At the HSE06@PBE level, tetragonal HfZrGe2O8 in I-4, tetragonal shows a calculated minimum direct band gap of 6.034 eV.
At the PBE+D4 level, monoclinic MgCd2ZnO4 in Pm, monoclinic shows an effective mass of electrons of 0.14 mₑ.
At the SevenNet-0 (machine-learned potential) level, tetragonal vanadium disilicide in I4/mmm, tetragonal shows an atomic volume of 13 Å³ per atom. Measurements on VSi2 (P6422) find a volume of 12.82 Å³/atom (diffraction).
At the r²SCAN+rVV10 level, tetragonal PbHgTe2 in P4/mmm, tetragonal shows an elastic tensor component C44 of 10.02 GPa, a VRH Poisson's ratio of 0.336, a longitudinal sound velocity vl (polycrystalline) of 2.825 km/s, an isotropic aggregate VS of 1.403 km/s and a Debye temperature from elastic constants of 149.0 K.
At the PBEsol level, tetragonal NaTiO3 in P4mm, tetragonal shows a ΔEf of -2.2 eV/atom.
According to LDA, RuCo3Si4 in R3 (+2% biaxial strain in the (0001) plane, other dimensions held) has a total magnetic moment per atom of 0.1 Bohr magnetons per atom.
At the r2SCAN level, tetragonal YAl4N5 in I4/m, tetragonal shows an effective mass of electrons of 0.40 mₑ.
At the MACE-MPA-0 (machine-learned potential) level, cubic NbMo in Pm-3m, cubic shows a bulk modulus B0 of 254 GPa.
According to HSE06@PBE, trigonal ZrSi3C4 in P3m1, trigonal has a calculated minimum direct band gap of 2.064 eV.
At the GFN1-xTB (tight binding) level, orthorhombic Ga2AlAs3 in Imm2, orthorhombic (+1.6% uniaxial strain along [010], other dimensions held) shows a strain energy of 1.826 meV/atom and an axial stress under uniaxial loading (tensile positive) of 1.506 GPa.
At the r2SCAN level, monoclinic In2Al8P5Sb5 in Cm, monoclinic shows a ΔEf of -0.4 eV/atom.
At the PBEsol level, Ag2NiSn in Pmm2 (+1.5% biaxial strain in the (001) plane) shows a density of states within about 0.2 eV of the Fermi energy of 0.481 states/eV per atom, a strain energy of 2.482 meV/atom and a direction-averaged in-plane stress σip (positive for tension) of 1.651 GPa.
According to PBE, rhombohedral Y2ScAlN4 in R-3m, rhombohedral (+0.5% biaxial strain in the (10-10) plane) has a strain energy of 0.638 meV/atom and a direction-averaged in-plane stress σip (positive for tension) of 1.678 GPa.
According to PBE0, tetragonal Ga4AlPAs4 in I-4m2, tetragonal has a calculated minimum direct band gap of 2.355 eV.
According to GW (G0W0 from PBE), SnO2 in P3221 has a calculated minimum direct band gap of 2.787 eV. Measurements on SnO2 (P42/mnm) find a band gap of 3.5 eV (n-type electrode).
At the PBE+U level, NaGdNi6O8 in R3 shows a total magnetic moment per atom of 0.4 Bohr magnetons per atom.
According to PBE, trigonal SnGe2S3 in P-3m1, trigonal has a calculated density of 4.624 g cm⁻³, a mean nearest-neighbor separation of 2.760 Å, a lattice parameter a of 3.928 Å, a c lattice constant of 9.676 Å and a ⟨d⟩ from the S site to its 6 NNs of 2.785 Å.
At the PET-OMat-S (machine-learned potential) level, SnGe3 in P-3m1 (-0.8% biaxial strain in the (0001) plane) (remark: without LO-TO splitting) shows a highest Γ-point phonon frequency of 262 1/cm.
At the PBEsol level, rhombohedral CdCrTe2 in R3m, rhombohedral shows a density of states within about 0.2 eV of the Fermi energy of 0.491 states/eV per atom, an average Fermi velocity of 3.597 10⁵ m/s, a DOS spin polarization near EF of 100 % and a maximum spin magnetic moment on a single atom of 3.385 μB.
According to PBE, orthorhombic Cd2ReC2 in Imm2, orthorhombic (remark: doubtful: it includes the strain energy of another functional's geometry) has a ΔEf of 1.0 eV/atom.
According to PBE, Ge3SiO8 in Immm has an effective mass of electrons of 0.26 mₑ.
At the PBE level, rhombohedral Mn2PCl in R-3m, rhombohedral shows a calculated minimum direct band gap of 0.983 eV.
At the PBE level, hexagonal Pt2Cu3Al3 in P-6m2, hexagonal shows a lattice parameter a of 4.243 Å, a c lattice constant of 7.789 Å, a calculated density of 9.049 g cm⁻³ and a mean nearest-neighbor separation of 2.501 Å.
At the PBE level, Cd3Zn3Se2Te4 in P3m1 (+3% uniaxial strain along [1-100]) shows a strain energy of 3.832 meV/atom and an axial stress under uniaxial loading (tensile positive) of 1.387 GPa.
At the r2SCAN level, C15 ScNi2 shows a density of states within about 0.2 eV of the Fermi energy of 0.678 states/eV per atom.
According to r2SCAN, Sc3In2N5 in C2/m has a calculated minimum direct band gap of 2.066 eV.
At the PET-OMat-S (machine-learned potential) level, trigonal HgZn5S6 in P3m1, trigonal shows a G_Hill of 30.02 GPa, a Young's modulus E in the Hill approximation of 78.08 GPa, an elastic tensor component C11 of 104.1 GPa, an elastic tensor component C12 of 47.54 GPa, an elastic tensor component C13 of 39.19 GPa and an elastic tensor component C33 of 127.7 GPa.
According to rev-vdW-DF2, cubic double perovskite BYNO (+2% biaxial strain in the (111) plane, other dimensions held) (remark: doubtful: the result may have an error that comes from the set-up or the analysis) has an effective mass of electrons of 0.67 mₑ.
According to r²SCAN+rVV10, 3R-molybdenum disulfide in R3m, rhombohedral has a calculated VBM–CBM gap of 1.0 eV.
At the LDA level, hexagonal manganese sulfide in P6_3/mmc, hexagonal (at 5 GPa) shows a calculated VBM–CBM gap of 0.0 eV.
According to MACE-MPA-0 (machine-learned potential), tetragonal Ti2PtCu in P4mm, tetragonal (remark: without LO-TO splitting) has a highest Γ-point phonon frequency of 278 1/cm.
According to HSE06, rhombohedral Pb2SnTiO6 in R3m, rhombohedral has a calculated minimum direct band gap of 4.154 eV.